DFT results

We ran r2SCAN+D3(BJ) on Ti4RhIn (P4/mmm) and found that its E_f is -0.44 eV per atom.
When trigonal Ag2CaSe2 (P-3m1) is calculated with revTPSS, the electron band mass is 0.11 mₑ.
When orthorhombic Nb2Ta2AsN3 (Pmm2) (+1.6% biaxial strain in the (001) plane, other dimensions held) is calculated with HSE06, the calculated E_gap is 0.47 eV.
We ran PBEsol0+SOC on tetragonal Cd2RbCsP2 (P4mm) and found that its C33 is 28.79 GPa, its C44 is 11.82 GPa, its VRH Poisson's ratio is 0.230, its longitudinal sound speed in the polycrystalline material is 3.099 km/s, its vt (polycrystal) is 1.835 km/s and its Debye characteristic temperature from elastic data is 199.9 K.
We ran PBEsol on rhombohedral Sc2C (R-3m) and found that its electronic density of states near the Fermi level (within about 0.2 eV) is 0.849 states/eV per atom, its Fermi-surface average of vF is 1.899 10⁵ m/s, its Drude ħω_p (rms average over x, y and z) is 2.350 eV, its ab-plane unscreened plasma frequency is 2.772 eV, its ħω_p,c is 1.095 eV and its product of resistivity and electron mean free path, averaged over directions is 18.09 10⁻¹⁶ Ω m².
When FeB-type TiSi (Pnma) is calculated with r2SCAN-L, the atomic volume is 14.7 Å3/atom.
When cubic BNbO4 (F-43m) is calculated with HSE06, the atomic volume is 18.1 Å3/atom. Measurements on BNbO4 (I41/amd) find a volume of 8.81 Å³/atom (diffraction).
We ran PBEsol on cubic WSTe (F-43m) and found that its calculated E_gap is 0.00 eV.
When tetragonal AgRbSe (P4/nmm) is calculated with HSE06, the calculated Eg (direct) is 1.414 eV.
When SiP (R-3m) is calculated with rev-vdW-DF2, the E_f is -0.14 eV per atom. When SiP (Cmc21) is measured, the formation enthalpy is -61.9 kJ/mol (298 K).
We ran PBEsol on cubic WN2 (Fd-3m) (+1.2% biaxial strain in the (001) plane) and found that its frequency of the lowest Γ-point optical mode (negative values denote imaginary frequencies) is 93.09 cm-1, its lattice thermal conductivity at room temperature, averaged over x, y and z is 4.999 W/(m K), its κph(300 K) perpendicular to the c axis is 5.155 W/(m K), its lattice thermal conductivity κL along c at room temperature is 4.686 W/(m K) and its direction-averaged lattice contribution to the thermal conductivity at room temperature with every element isotopically pure is 5.006 W/(m K).
We ran M06-HF on rhombohedral InRbO2 (R-3m) and found that its calculated Eg (direct) is 10.84 eV.
We ran PBEsol+D3(BJ) on B2PAs (Pmc21) (+2.4% biaxial strain in the (001) plane) and found that its frequency of the lowest Γ-point optical mode (negative values denote imaginary frequencies) is 136.0 cm-1.
We ran vdW-DF-C09 on trigonal InCu2LaO4 (P-3m1) and found that its bulk modulus B0 is 116 GPa.
We ran MACE-MPA-0+D3(BJ) (machine-learned potential) on rhombohedral BiKSe2 (R3m) (at 4.5 GPa) and found that its atomic volume is 27.4 Å3/atom. In the lab, BiKSe2 (R-3m) at ambient pressure shows a volume of 30.22 Å³/atom (298 K, diffraction).
When tetragonal Sn3AgCa (I4mm) (on the lattice of BaAgSn3) is calculated with PET-OMat-S (machine-learned potential) (remark: without LO-TO splitting), the highest optical phonon frequency at Γ is 150 cm-1.